BaCaSc8Ga10 [I4/mmm] was studied in DFT (PBEsol), where its volume equals 19.8 Å^3/atom.
Within EAM (force field), Ti2CuAl3 [P63/mmc] (remark: doubtful: it relaxed to a cell whose proportions differ from the given one's by over 8%) is found to have a volume of 16.1 Å^3/atom.
K2AgBr5 [I4mm, No. 107] was studied in DFT (PBEsol), where its volume equals 31.9 Å^3/atom.
Within hybrid DFT (HSE06), Au8In [I4/mmm] is found to have a volume of 17.9 Å^3/atom.
La3Rh2In2Ga [Amm2, No. 38] was studied in hybrid DFT (HSE06), where its volume equals 25.0 Å^3/atom.
Within PET-OMat-S (machine-learned potential), Ti2IrCo2PtAl2 [P-4m2, No. 115] is found to have a volume of 13.9 Å^3/atom.
BiSeI [P21/m, No. 11] was studied in PET-OMat-S+D3(BJ) (machine-learned potential), where its volume equals 34.6 Å^3/atom. When BiSeI (Pnma) is measured, the volume is 32.34 Å³/atom (293 K, diffraction).
Within DFT (PBEsol), Li3As [P63/mmc, No. 194] is found to have a volume of 16.0 Å^3/atom. Experiment gives Li3As (P63/mmc) a volume of 16.27 Å³/atom (diffraction).
HfRhGe [P-62m] was studied in DFT (r2SCAN), where its volume equals 16.3 Å^3/atom.
Within DFT (r2SCAN), Be2ZnSe3 [Cc] is found to have a volume of 18.9 Å^3/atom.
Zr4TiPt [Amm2, No. 38] was studied in PET-OMat-S (machine-learned potential), where its volume equals 20.5 Å^3/atom.
Fe5Sn [P-3m1, No. 164] was studied in PET-OMat-S (machine-learned potential), where its volume equals 13.0 Å^3/atom.
ScZnIn [P-62m, No. 189] was studied in DFT (r2SCAN), where its volume equals 19.7 Å^3/atom.
Within DFT (PBEsol), HfV6Ge6 [P6/mmm] is found to have a volume of 14.5 Å^3/atom.
Mg2GeO4 [P-3m1] was studied in rigid-ion Morse (force field), where its volume equals 11.4 Å^3/atom. Experimentally, Mg2GeO4 (Fd-3m) has a volume of 10.01 Å³/atom (diffraction).
Within DFT (PBEsol), Sr3MgIn [Cmcm, No. 63] is found to have a volume of 36.8 Å^3/atom.